DFT results

compound & space group & case & theory & computed widest gap near the Fermi level [eV] & computed gap between filled and empty levels [eV] & measured \\
\hline
α-trisilicon tetranitride & #159 & carbon dopant on a nitrogen site (C(N)) (site 2 of 4), substituted fraction x = 1/16 & mBJ & 2.220 & 1.780 & undoped Si3N4 (P31c): optical gap 5.6 eV (powder, diffuse reflectance edge) \\